Simulation summary

## A15 V3Si
BLYP results
cell volume per atom: 13.5 Å³ per atom
lab value: volume = 13.30 Å³/atom (diffraction)

## Sr3NBi (Pm-3m, #221)
HSE06@PBE results
theoretical band gap: 1.12 eV
lab value: optical gap = 0.89 eV (at an unstated temperature, by diffuse reflectance, on a powder)

## PbBr2 (Fm-3m, #225)
HSE06@PBE results
theoretical Eg (direct): 3.934 eV
lab value: PbBr2 (Pnma): band gap = 4.1 eV (8 K, two-photon excitation spectroscopy)

## SnGe (F-43m, #216), +1.5% (001) biaxial strain
DFT-PBEsol results
cell volume per atom: 28.9 Å³ per atom

## cubic BAs (F-43m, #216), +1.5% (001) biaxial strain
DFT (r2SCAN) results
electron effective mass: 0.29 m₀

## RbO3I (R3m, #160)
DFT-PBEsol results
lowest zone-center optical phonon frequency (negative if imaginary): 81.13 cm^-1

## RuLaSi3 (I4mm, #107)
DFT (r2SCAN) results
c-axis resistivity–mean free path product: 12.46 10⁻¹⁶ Ω m²

## LiPGeO4 (I-4, #82)
PET-MAD-S 1.6 (machine-learned potential) results
lowest zone-center optical phonon frequency (negative if imaginary): -110.2 cm^-1

## β-CsCl
DFT-PBE results
polycrystalline transverse sound velocity: 1.385 km s⁻¹
Debye temperature from elastic constants: 130.1 K
lab value: CsCl (CsCl structure, Pm-3m): Debye temperature = 159 K (298 K, from elastic constants, from room-temperature elastic constants); CsCl (CsCl type, Pm-3m): transverse speed of sound = 1.576 km/s (293 K, Hill average from single-crystal constants, ultrasonic pulse)

## L12 Al3Lu
DFT-PBE results
cell volume per atom: 18.3 Å³ per atom

## BeMg (Pmma, #51)
r²SCAN+D4 results
remark: doubtful: it includes the strain energy of another functional's geometry
ΔE_mix vs. P63/mmc Be and P63/mmc Mg: 329.8 meV per atom

## GaSb-I
DFT-PBEsol results
lattice parameter a: 6.112 Å
calculated density: 5.570 g/cm³
mean distance to the closest neighbouring atom: 2.647 Å
lab value: a = 6.095 Å (diamond-like), density = 5.613 g/cm³ (300 K)

## antifluorite Li2S (Fm-3m)
GW (G₀W₀@PBE) results
theoretical Eg (direct): 6.039 eV

## C11b CuHf2
DFT-PBE results
D(E) averaged from about 0.2 eV below to about 0.2 eV above EF: 0.512 states/eV per atom
average Fermi velocity: 3.889 10⁵ m/s

## Ir2AgTi (P4/mmm, #123)
DFT (LDA) results
formation energy: -0.34 eV/atom

## fluorite CeO2, at a pressure of 2.5 GPa
DFT (r2SCAN) results
theoretical Eg (direct): 2.301 eV
lab value: CeO2 (fluorite, Fm-3m) at ambient pressure: smallest direct gap = 3.37 eV (powder, diffuse reflectance)

## HgCu2I4 (P-42m, #111)
DFT-PBEsol results
remark: without LO-TO splitting
maximum zone-center phonon frequency (no LO-TO splitting): 150 cm^-1

## Ga2AgTi (P3m1, #156)
MACE-MPA-0 (machine-learned potential) results
remark: doubtful: the cell is unstable against strain in DFT
Hill shear modulus: 16.14 GPa
Young's modulus (Voigt–Reuss–Hill average): 45.41 GPa
C11: 107.3 GPa
C12: 74.94 GPa
C13: 57.44 GPa
C33: 134.6 GPa

## ZnCdS2 (P-4m2, #115)
PET-OMAD-S (machine-learned potential) results
remark: without LO-TO splitting
maximum zone-center phonon frequency (no LO-TO splitting): 312 cm^-1

## rock-salt BaTe (Fm-3m)
PBE0 results
theoretical Eg (direct): 3.289 eV

## AlB2-type VB2, at a pressure of 15 GPa
DFT-PBEsol results
electron-phonon resistivity at 300 K: 6.1 uOhm cm
lab value: VB2 (P6/mmm) at ambient pressure: resistivity = 13 μΩ cm (295 K, handbook value)

## WTiHfC2 (R3m, #160)
MACE-MPA-0 (machine-learned potential) results
remark: without LO-TO splitting
maximum zone-center phonon frequency (no LO-TO splitting): 604 cm^-1

## Al2InSbAs2 (I-4m2, #119)
DFT-PBE results
lowest zone-center optical phonon frequency (negative if imaginary): 60.06 cm^-1

## YSeH (P-6m2, #187), uniaxial [11-20] strain of +1.6%
PBE0@PBE results
theoretical band gap: 2.81 eV

## hcp Cd (P63/mmc), -1.5% biaxial strain in the (10-10) plane
DFT-PBE results
average Fermi velocity: 12.38 10⁵ m/s
polarization-averaged intraband plasma energy: 8.182 eV
direction-averaged ρλ: 11.04 10⁻¹⁶ Ω m²
mean in-plane stress (negative in compression): -1.765 GPa

## 2H-AlAgO2
PET-OMat-S (machine-learned potential) results
cell volume per atom: 11.4 Å³ per atom
lab value: volume = 11.09 Å³/atom (diffraction)

## CaCuSb (P63/mmc)
DFT (r2SCAN) results
remark: doubtful
D(E) averaged from about 0.2 eV below to about 0.2 eV above EF: 0.042 states/eV per atom

## Cd4Se3S (Cm, #8)
DFT-PBEsol results
polycrystalline transverse sound velocity: 1.669 km s⁻¹
Debye temperature from elastic constants: 185.9 K

## fluorite-type CoSi2 (Fm-3m), at 2 GPa
DFT (r2SCAN) results
cell volume per atom: 12.4 Å³ per atom
lab value: CoSi2 (Fm-3m) at ambient pressure: volume = 12.87 Å³/atom (diffraction)

## B1 LaSb
DFT (LDA) results
cell volume per atom: 33.0 Å³ per atom
lab value: volume = 34.17 Å³/atom (diffraction)

## ZB GaAs
DFT-PBE results
theoretical band gap: 0.48 eV
lab value: band gap = 1.4 eV (cubic, 298 K)

## Cu (Fm-3m)
DFT (r2SCAN) results
D(E) averaged from about 0.2 eV below to about 0.2 eV above EF: 0.285 states/eV per atom
average Fermi velocity: 11.42 10⁵ m/s
polarization-averaged intraband plasma energy: 9.274 eV
direction-averaged ρλ: 6.563 10⁻¹⁶ Ω m²
lab value: plasma energy = 9.04 eV (unscreened Drude value)